Simulation summary

## rhombohedral YOF, -1.2% (0001) biaxial strain
PBEsol results
lattice constant a: 3.716 Å
lattice constant c: 18.96 Å
density: 5.444 g/cm³
mean distance to the nearest neighbour: 2.277 Å
shortest distance from F to its first shell of neighbours: 2.392 Å
longest distance from F to its first shell of neighbours: 2.694 Å
measured: unstrained YOF (rhombohedral, R-3m): a = 3.797, c = 18.89 Å (powder, hexagonal axes, X-ray diffraction), density = 5.23 g/cm³ (powder, X-ray density, X-ray diffraction)

## CaNb2O6 (space group Pbcn), +1.5% biaxial strain in the (001) plane
LDA results
volume: 12.2 Å³/atom
measured: unstrained CaNb2O6 (Pbcn): volume = 12.41 Å³/atom (diffraction)

## trigonal Sc₂Ge₂Te₅ (space group P-3m1), -1.6% (0001) biaxial strain
rev-vdW-DF2 results
strain normal to the (0001) plane: 1.120 %

## Lu2AsPO8 (space group I-4m2), -0.8% biaxial strain in the (100) plane
PBEsol results
volume: 11.7 Å³/atom

## μ-Mo₆Co₇
WC results
theoretical band gap: 0.00 eV

## tetragonal MnCoPd₃Fe₃ (space group P-4m2)
SevenNet-l3i5 (machine-learned potential) results
elastic constant C11: 40.08 GPa
elastic constant C12: 117.4 GPa
elastic constant C13: 34.77 GPa
elastic constant C33: 79.13 GPa
elastic constant C44: 20.29 GPa

## trigonal Ti₂NbCN₂ (space group P3m1)
SevenNet-l3i5 (machine-learned potential) results
lowest optical phonon at the zone centre (negative if imaginary): 144.7 cm⁻¹

## MnTaF6 (space group P42/mcm)
PBE+U results
magnetic moment: 0.50 μB/atom

## K3TaNb2O9 (space group Amm2), +1.5% biaxial strain in the (100) plane
PBE0@PBE results
theoretical smallest direct gap: 5.184 eV

## La2YLuO6 (space group P3m1), -3% biaxial strain in the (0001) plane
PBE results
electron effective mass: 1.62 m_e

## MgGePBi (space group R3m)
PET-OMat-S (machine-learned potential) results
volume: 27.0 Å³/atom

## ScGe2NbO8 (space group I-4), +2% uniaxial strain along [001], other dimensions held
PBEsol results
mean distance to the nearest neighbour: 1.834 Å
shortest distance from Nb to its first shell of neighbours: 2.016 Å
longest distance from Nb to its first shell of neighbours: 2.236 Å